trigonal Ga₃Se₂S in P3m1 (-0.75% biaxial strain in the (0001) plane) was studied in PBEsol+D3(BJ), where its calculated direct band gap equals 1.065 eV.
Within HSE06, tetragonal CrAgKO₄ in I4̄ is found to have a calculated direct band gap of 3.474 eV.
When GaInS3 (P61) is measured, the band gap is 2.73 eV (imaging spectroscopic ellipsometry). hexagonal GaInS₃ in P6₁ was studied in HSE12s, where its calculated direct band gap equals 3.338 eV.
As measured, unstrained LiTaO3 (R3c) has a smallest direct gap of 4.9 eV (298 K). Within HSE06, LiNbO3-type lithium tantalate (+3.38% shear strain between [0001] and [11-20]) is found to have a calculated direct band gap of 5.328 eV, an E_strain of 3.739 meV atom⁻¹ and a tangential stress of 3.363 GPa.
Experimentally, TlSbP2S6 (P21) has a band gap of 2.34 eV (powder, diffuse reflectance). Within M05, monoclinic TlSbP₂S₆ in P2₁ is found to have a calculated direct band gap of 3.827 eV.
Within HSE06+D3(BJ), monoclinic ReMoTaSe₆ in Cm (+0.75% shear strain between [001] and [010]) is found to have a calculated direct band gap of 1.369 eV.
Within GW (G0W0@r²SCAN), K8NaLi3Sb4 in Imm2 is found to have a calculated direct band gap of 1.383 eV.
beta-CdUO₄ (+0.8% uniaxial strain along [001]) was studied in HISS, where its calculated direct band gap equals 4.839 eV.
Experimentally, unstrained YNbO4 (C2/c) has a band gap of 4.1 eV (powder, absorption edge and luminescence excitation). Within HSE06, monoclinic yttrium niobate (+2.25% shear strain between [100] and [010]) is found to have a calculated direct band gap of 5.456 eV, a reciprocal of the direction-averaged inverse hole effective mass of 1.710 m_0, an E_strain of 1.108 meV atom⁻¹ and a tangential stress of 1.260 GPa.
orthorhombic PdCs₂S₂ in Immm (on the lattice of Cs2PdSe2) was studied in HSE06, where its calculated direct band gap equals 2.437 eV.
An isolated sheet of ScSb₃Se₄Te₂ was studied in LAK, where its calculated direct band gap equals 1.415 eV.
Within r2SCAN, K3SbO4 in P-43n (-4.5% biaxial strain in the (001) plane) is found to have a calculated direct band gap of 3.459 eV.
Within HSE06, monoclinic ordered Ba₀.₂Ca₀.₈Te₀.₆Se₀.₄ in Cm (+1.2% biaxial strain in the (010) plane) is found to have a calculated direct band gap of 2.764 eV, a reciprocal of the direction-averaged inverse hole effective mass of 0.388 m_0, an E_strain of 2.220 meV atom⁻¹ and a direction-averaged in-plane stress σip (positive for tension) of 0.912 GPa.
In experiments on Al2Te3 (wurtzite, P63mc), the optical gap is 2.2 eV (300 K). tetragonal aluminum telluride in I4₁md was studied in PBEsol+D3, where its calculated direct band gap equals 1.933 eV.
Within r2SCAN, monoclinic ordered Cd₀.₈Hg₀.₂S₀.₂Te₀.₈ in Cm is found to have a calculated direct band gap of 0.679 eV.
BaPd2S4 in P21/m (-0.8% biaxial strain in the (001) plane) was studied in evGW0@PBEsol, where its calculated direct band gap equals 1.704 eV.
Within WC, tetragonal ordered PbS₀.₂₅Te₀.₇₅ in P4/mmm (-1% uniaxial strain along [001]) is found to have a calculated direct band gap of 0.208 eV.
Within M05, monoclinic Mg₆Te₅Se in C2/m (+2.4% shear strain between [001] and [010]) is found to have a calculated direct band gap of 2.052 eV.
Within rev-vdW-DF2, C6H5ClN2O2 in Pc (at 1 GPa) is found to have a calculated direct band gap of 1.559 eV.
Within r²SCANh, C34H42N6NiS4 in P-1 (at 0.5 GPa) is found to have a calculated direct band gap of 1.218 eV.
Within DD-PBE0, cubic SrBaKO₆At in F4̄3m is found to have a calculated direct band gap of 4.136 eV.
monoclinic zinc tungstate (at 20 GPa) was studied in HSE06, where its calculated direct band gap equals 4.481 eV.
X2-Sc2SiO5 in C2/c (+0.75% biaxial strain in the (001) plane) was studied in GW (G0W0@r²SCAN), where its calculated direct band gap equals 7.146 eV.
Within PBEsol, orthorhombic B₄AlP₃As₂ in Imm2 is found to have a calculated direct band gap of 0.706 eV.